First-principles data

PBE+D3(BJ) predicts that In4Se3S (P3m1) has a unit-cell parameter a of 3.994 Å, a lattice constant c of 16.62 Å, a ρ of 5.266 g/cc and a mean nearest-neighbour distance of 2.630 Å. PBE gives CdZnO2 (P3m1) (+4.5% biaxial strain in the (0001) plane) a volume per atom of 15 A^3/atom. PBEsol+D3(BJ) gives Mg2STe (P63mc) (remark: without LO-TO splitting) an ω_max(Γ) of 396 cm-1. PET-MAD-S 1.6 (machine-learned potential) predicts that HfWSbP (Imm2) (-2.4% biaxial strain in the (001) plane) has an elastic strain energy of 18.86 meV per atom and a mean in-plane stress (negative in compression) of -6.564 GPa. PBEsol predicts that L21 ZrCo2Sn has a ΘD (elastic) of 406.4 K. Tersoff (force field) predicts that orthorhombic tridymite (SiO2) (C2221) (+1% biaxial strain in the (001) plane) has an elastic strain energy of 1.394 meV per atom and a mean in-plane stress (negative in compression) of 1.391 GPa. In experiments on HfB2 (P6/mmm) at ambient pressure, the volume is 9.90 Å³/atom (diffraction). PET-OMAD-S (machine-learned potential) predicts that AlB2-type hafnium diboride (P6/mmm) (at 4 GPa) has a volume per atom of 10 A^3/atom. MACE-MPA-0 (machine-learned potential) gives Ba2ZnN2 (I4/mmm) (-1% biaxial strain in the (100) plane) an elastic strain energy of 1.588 meV per atom and a mean in-plane stress (negative in compression) of -1.124 GPa. In the lab, In0.5Ga0.5N (alloy, wurtzite, P63mc) shows a band gap of 1.75 eV (film, 295 K, optical absorption). LDA (VWN) predicts that InGaN2 (P-4m2) has a calculated bandgap of 0.3 eV. rev-vdW-DF2 predicts that SnZrWS6 (P3m1) has a formation enthalpy of -0.9 eV per atom. rVV10 predicts that GaAlP2 (P-4m2) has a volume per atom of 21 A^3/atom. PET-OMat-S+D3(BJ) (machine-learned potential) gives ZrSnO4 (P-3m1) (-1.5% biaxial strain in the (0001) plane) an elastic strain energy of 8.018 meV per atom and a mean in-plane stress (negative in compression) of -6.247 GPa. PBE predicts that HfTiO4 (hafnium titanate) (P-4m2) (at 3 GPa) (remark: doubtful) has a CBM effective mass of 1.10 m_0. r²SCAN+rVV10 gives a 2D sheet of Hf2ZrS2Se4 (+0.75% uniaxial strain in its plane, at right angles to a shortest lattice vector) (remark: doubtful) an ionization energy of 6.1 eV. PBE gives KBa4Sb3O (I4/mcm) a volume per atom of 38 A^3/atom. LDA predicts that Ba2ZnBiSb (Ima2) (remark: doubtful: the gap is so narrow that the bands may be inverted) has a direction-averaged hole mass mh (harmonic mean) of 0.206 m_0. PBEsol gives ScInN2 (P4/mmm) a C33 of 310.9 GPa, a C44 of 129.2 GPa, a Poisson's ratio νH in the Hill approximation of 0.242, a polycrystalline P-wave velocity of 7.378 km/s, a transverse sound velocity vt of the polycrystalline aggregate of 4.303 km/s and a ΘD (elastic) of 621.6 K. PBE gives Ba2HfZrTe6 (P-3m1) a volume per atom of 35 A^3/atom. In the lab, unstrained Fe (Im-3m) shows a volume of 11.76 Å³/atom (298 K, diffraction). optB88-vdW gives hcp iron (+1.5% biaxial strain in the (0001) plane) a volume per atom of 10 A^3/atom. r2SCAN gives Li4V3GaO8 (C2/m) a magnetic moment of 0.1 μB per atom. Experiment gives unstrained BaZr0.5Sn0.5O3 (alloy, Pm-3m) a band gap of 4.2 eV (UV-vis diffuse reflectance at room temperature). HSE06@PBE predicts that Ba2ZrSnO6 (Cmmm) (on the lattice of Pb2ZrSnO6) has a calculated Eg (direct) of 5.646 eV. LAK gives CuIn2 (Fm-3m) a formation enthalpy of -0.1 eV per atom. PBE gives NaLaSn2O6 (Fm-3m) a CBM effective mass of 0.20 m_0. PBEsol predicts that Hf2Sn2SeS7 (P1) (+1% biaxial strain in the (001) plane) has an elastic strain energy of 1.621 meV per atom and a mean in-plane stress (negative in compression) of 1.342 GPa.